crystal	symmetry	system	expt.	method	result
RbLa2Ti2NbO10	P4mm	-	-	DFT (r2SCAN)	B$_{0}$ 96 GPa
ordered CuInSe$_{1.5}$S$_{0.5}$ (001)	C2	-	-	DFT (r2SCAN)	specific surface energy 0.45 J m⁻²
BaGa$_{2}$SiSe$_{6}$	P1	-	-	DFT (r2SCAN)	phononic thermal conductivity κ$_{ph}$ parallel to the crystallographic a axis at 300 K from the BTE at the r2SCAN level 0.68 W/m·K; κ$_{lat}$,b (300 K, BTE, r2SCAN) 0.75 W/m·K; c-axis κ$_{lat}$ at 300 K from first-principles Boltzmann transport (r²SCAN) 0.68 W/m·K; phonon mean free path at which the normalized cumulative κ$_{L}$ reaches 0.5 (BTE with r2SCAN, T = 300 K) 14.1 nm; isotopically pure average lattice thermal conductivity at 300 K (r2SCAN, BTE) 0.73 W/m·K; four-phonon (4ph) share of scattering among the phonons responsible for heat transport at 300 K from the Peierls–Boltzmann equation in r2SCAN 13.7 %
InSn$_{2}$Br$_{5}$ (112)	I4/mcm	-	-	r²SCAN+rVV10	specific surface energy 0.25 J m⁻²
Sb$_{8}$Te$_{9}$	R$\bar{3}$m	-	-	Boltzmann equation in r²SCAN+D4	ratio of coherence conductivity κ$_{c}$ to total lattice thermal conductivity κ$_{L}$ at 300 K (BTE with the r2SCAN functional) 19.50 %; mean fractional phonon linewidth ⟨Γ/ω⟩ at T = 300 K from vdW-corrected r²SCAN 3.5 %
CsPt2Se3	R-3m	-	-	hybrid DFT (HSE06)	calculated minimum direct energy gap 1.77 eV
Mg2HgF6	P42/mnm	-	-	G0W0 with spin-orbit coupling	calculated band gap E$_{g}$ 6.71 eV
LaCoN$_{3}$	P2$_{1}$/c	-	-	DFT (r2SCAN)	maximum local magnetic moment 1.11 μB; volume magnetization μ$_{0M}$ 0.00 T; energy by which FM order is favored over the best competing order -36 meV per magnetic atom
Mn$_{4}$Al$_{11}$ (01$\bar{1}$)	P$\bar{1}$	-	-	DFT (r2SCAN)	specific surface energy 1.41 J m⁻²
calcium silicosulfate (Ca$_{5}$Si$_{2}$O$_{8}$(SO$_{4}$))	Pnma	-	volume 13.44 Å³/atom (diffraction)	DFT (r2SCAN)	cell volume per atom 13.3 Å³ per atom
orthorhombic lanthanum scandium oxide	-	-	volume 13.31 Å³/atom (diffraction)	r²SCAN+rVV10	cell volume per atom 13.2 Å³ per atom
Sc$_{5}$O$_{2}$ (510)	C2/c	-	-	DFT (r2SCAN)	specific surface energy 1.16 J m⁻²
Pt2RhGe	Fmmm	-	-	DFT (r2SCAN)	calculated band gap E$_{g}$ 0.00 eV
ordered Hf$_{0.5}$Zr$_{0.5}$TiSb (114)	I4mm	-	-	DFT (PBEsol)	specific surface energy 1.65 J m⁻²
Pd2CrSe4	C2/m	gap: HSE06, wavelength: 365, period: 100, width: 30, height: 150	-	r²SCAN, with independent particles	n (film, λ = 365 nm) 1.95; film extinction coefficient at 365 nm 2.08
MgCd$_{2}$O$_{3}$	Cmcm	-	-	hybrid DFT (HSE06)	total magnetic moment per atom 0.00 μB per atom
TaReSi	P$\bar{6}$2m	-	-	Ziman's formula (on r²SCAN's electron-phonon coupling, with PBEsol's spin-orbit correction)	r2SCAN phonon-limited temperature coefficient of resistivity α at 300 K with any correction for spin-orbit coupling 0.358 % per K
antiperovskite Ca$_{3}$BiN	-	-	volume 23.36 Å³/atom (diffraction)	DFT (r2SCAN)	cell volume per atom 23.3 Å³ per atom
Zr$_{3}$ZnN (130)	Cmcm	-	-	r²SCAN+rVV10	E$_{vac}$ − E$_{F}$ 3.80 eV
Ca$_{2}$Pt$_{2}$Ge	C2/c	-	-	DFT (r2SCAN)	crystal density 8.58 g/cm³; decomposition energy ΔE$_{d}$ (compound minus competing phases) -23 meV per atom; crystal binding energy relative to isolated atoms 4.91 eV per atom; electronic DOS g(E$_{F}$) 0.46 per eV per atom
Ba$_{3}$Nb$_{6}$Si$_{4}$O$_{26}$	P$\bar{6}$2m	-	-	DFT (r2SCAN)	total magnetic moment per atom 0.00 μB per atom
LiAsO3	R3c	no spin	LiAsO3 (R-3): volume 9.48 Å³/atom (diffraction)	HSE06+D3	cell volume per atom 8.2 Å³ per atom
ilmenite-type potassium metaantimonate (0001)	-	-	-	DFT (r2SCAN)	specific surface energy 0.27 J m⁻²
Sr2Ga2S5	Pbca	-	-	hybrid DFT (HSE06)	calculated band gap E$_{g}$ 3.77 eV